Formula, Symmetry, Case, Method, Remark, Result, observed
hexagonal SnMoS₄, "P6̄m2, no. 187", "ε_[0001] = +3%, uniaxial", PET-OMat-S+D3(BJ) (machine-learned potential), -, "energy relative to the unstrained cell 2.487 meV/atom; uniaxial stress, positive in tension 1.210 GPa", -
monoclinic TaNbV₂N₄, "Pm, no. 6", "under uniaxial strain of +1.5% in the [100] direction, other dimensions fixed", PBE, -, mean distance to the nearest neighbour 2.124 Å; shortest distance from V to its first shell of neighbours 2.066 Å; longest distance from V to its first shell of neighbours 2.263 Å, -
rhombohedral Mg₄SnO₅, "R3̄m, no. 166", -, PBE, -, hole mass (harmonic mean over directions) 1.862 m_e, -
L12 TaCo3, Pm-3m, -, PBE, -, density of states within about 0.2 eV of the Fermi level 0.960 states/eV per atom; mean Fermi velocity 2.545 10⁵ m/s; shear modulus (Hill average) 137.1 GPa; Young's modulus (Hill average) 348.2 GPa; elastic constant C11 379.5 GPa; elastic constant C12 188.8 GPa, -
trigonal NbMoS₂Se₂, "P3m1, no. 156", -, GFN1-xTB (tight binding), -, volume 17.6 Å³/atom, -
CoPd, P4/mmm, -, RPBE, -, volume 13.7 Å³/atom, -
monoclinic Ta₃Nb₄VN₈, "Cm, no. 8", +2.4% isotropic strain within the (001) plane, PBEsol, -, volume 10.8 Å³/atom, -
monoclinic Be₂LiZnAl₂, "Pm, no. 6", -, PBE, -, density 2.695 g/cm³; mean distance to the nearest neighbour 2.334 Å; lattice constant a 6.487 Å; lattice constant b 4.770 Å; lattice constant c 6.589 Å; β of the conventional cell 119.3 °, -
t-hafnia, -, -, PBE, without LO-TO splitting, top optical phonon 651 cm-1, HfO2 (P21/c): highest zone-centre phonon = 773 cm⁻¹ (Raman scattering)
vanadium disulfide (VS₂), -, "2D form, uniaxial ε = +0.75% along the shortest lattice translation", LDA, doubtful, work function 6.24 eV, -
rhombohedral H₂HfWO₆, "R3̄, no. 148", -, PBE, -, lattice constant a 4.693 Å; lattice constant c 14.52 Å; density 8.278 g/cm³; mean distance to the nearest neighbour 1.575 Å, -
trigonal ZrSnS₂Se₂, "P3m1, no. 156", "ε_[11̄00] = +1%, uniaxial", PBE+D3(BJ), -, "energy relative to the unstrained cell 0.782 meV/atom; uniaxial stress, positive in tension 1.088 GPa", -
spinel iron chromium sulfide, -, -, r2SCAN, not the ground state; doubtful, density of states within about 0.4 eV of the Fermi level 0.409 states/eV per atom; spin polarisation near the Fermi level -88.96 %, -
orthorhombic TiWO₅, "Amm2, no. 38", -, PBEsol+U, -, volume 13.0 Å³/atom, -
hexagonal bismuth tellurochloride (BiTeCl), "P6₃mc, no. 186", -, PBE0@PBE, -, theoretical band gap 2.35 eV, "band gap = 0.77 eV (an absorption edge that doping may raise slightly, at 5 K, by infrared transmission, on thin flakes)"
tetragonal Sr₂GaTaN₄, "P4mm, no. 99", -, PET-OMat-S (machine-learned potential), -, volume 15.4 Å³/atom, -
hexagonal HfTaN₂, "P6̄m2, no. 187", "ε_[0001] = +0.5%, uniaxial", PET-OMAD-S (machine-learned potential), -, lowest optical phonon at the zone centre (negative if imaginary) 111.4 cm⁻¹, -
tetragonal Ba₂ZrTiO₆, "P4/mmm, no. 123", -, r2SCAN, -, mean electron mass 0.69 m_e, -
orthorhombic ZrTi₂N₃, "Fmmm, no. 69", -, MS2, -, theoretical band gap 0.00 eV, -
hexagonal Ba₄Ta₂O₉, "P6₃/m, no. 176", -2.4% isotropic strain within the (0001) plane, PET-OMAD-S (machine-learned potential), -, lowest optical phonon at the zone centre (negative if imaginary) 31.66 cm⁻¹, -
tetragonal indium antimonide (InSb), "P4/mmm, no. 123", -, r2SCAN, -, volume 28.8 Å³/atom, InSb (F-43m): volume = 33.98 Å³/atom (diffraction)
Co3PdSi4, R3, -, r2SCAN, -, volume 11.4 Å³/atom, -
Sn₃GeS₈, -, "2D form, uniaxial ε = +3% along the shortest lattice translation", PBE, doubtful, hole mass (harmonic mean over directions) 0.786 m_e, -
tetragonal MnPtNi₆, "P4/mmm, no. 123", -, r2SCAN, -, density of states within about 0.2 eV of the Fermi level 0.999 states/eV per atom; spin polarisation near the Fermi level -67.15 %; largest spin moment on one atom 3.606 μB, -